1. W2GeSi3 (Amm2): r2SCAN total EPC strength λ 0.088, electron mean free path at room temperature 43.68 nm
2. Ag1 La1 Y1 (Cmcm), constrained to the MgLaY lattice: r2SCAN total EPC strength λ 0.887, electron mean free path at room temperature 1.865 nm
3. Al7 Nb1 (Fm3̄m): PBEsol (remark: doubtful: two programs disagree under PBEsol) total EPC strength λ 0.988
4. Mo1 N2 Ti1 (Amm2): PBEsol (remark: doubtful) total EPC strength λ 0.127, electron mean free path at room temperature 12.48 nm
5. PdGa (P213): r2SCAN total EPC strength λ 0.271, electron mean free path at room temperature 12.13 nm
6. Au1 Ca1 La1 Pd1 (Amm2), constrained to the CaLaPdCu lattice: PBEsol total EPC strength λ 0.322, electron mean free path at room temperature 7.001 nm
7. TaV (Pm-3m), 1 + 1 superlattice: PBEsol total EPC strength λ 1.144, electron mean free path at room temperature 2.346 nm; vs experiment: Ta0.5V0.5 (alloy, Im-3m): electron–phonon coupling constant = 0.558 (by McMillan's formula, McMillan formula)
8. Pt3 Ru5 (Amm2): r2SCAN total EPC strength λ 0.644, electron mean free path at room temperature 3.010 nm
9. SrCa3Cu (Pm-3m), on the lattice of SrCa3Pt: PBEsol total EPC strength λ 0.125, electron mean free path at room temperature 16.17 nm
10. Ga1 Sn1 Sr2 (Amm2): r2SCAN (remark: doubtful) total EPC strength λ 0.216, electron mean free path at room temperature 7.432 nm
11. C1 N3 Zr4 (P2/m): r2SCAN total EPC strength λ 0.513, electron mean free path at room temperature 6.370 nm
12. Al3 Au2 Hf1 Pt1 Ti2 (Amm2): r2SCAN total EPC strength λ 0.270, electron mean free path at room temperature 4.982 nm
13. TiVMoCu (F-43m): r2SCAN total EPC strength λ 0.681, electron mean free path at room temperature 2.322 nm
14. Nb1 Pd2 (Cmcm), constrained to the NbNi₂ lattice: PBEsol total EPC strength λ 0.386, electron mean free path at room temperature 6.263 nm
15. Ni1 Te1 (Cmcm): r2SCAN total EPC strength λ 0.277, electron mean free path at room temperature 9.409 nm
16. Al5 Co1 Pt1 (Cm): r2SCAN total EPC strength λ 0.311, electron mean free path at room temperature 11.09 nm
17. PdSn (P213): PBEsol total EPC strength λ 0.267, electron mean free path at room temperature 6.971 nm
18. Al2 Mo1 Ru3 (Cmmm): r2SCAN total EPC strength λ 0.293, electron mean free path at room temperature 11.61 nm
19. C1 In1 Ti3 (Cmmm), constrained to the Ti₃InN lattice: r2SCAN total EPC strength λ 0.298, electron mean free path at room temperature 4.726 nm
20. Nb6TiPt (Pm-3): PBEsol (remark: doubtful) total EPC strength λ 1.193, electron mean free path at room temperature 1.386 nm
21. MgCu2-type ScNi₂: PBEsol total EPC strength λ 0.250, electron mean free path at room temperature 5.746 nm
22. hcp Mg (P6₃/mmc), -3.6% strain along [112̄0], no Poisson relaxation: r2SCAN total EPC strength λ 0.212, electron mean free path at room temperature 28.58 nm; vs experiment: unstrained Mg (P63/mmc): electron–phonon coupling constant = 0.35 (empirical, from tunnelling, Tc and specific heat)
23. Ag4 Ca1 Mg1 (F4̄3m): r2SCAN total EPC strength λ 0.371, electron mean free path at room temperature 10.70 nm
24. Hf1 Mo3 Nb1 Ta1 (Cmm2): r2SCAN total EPC strength λ 0.751, electron mean free path at room temperature 5.312 nm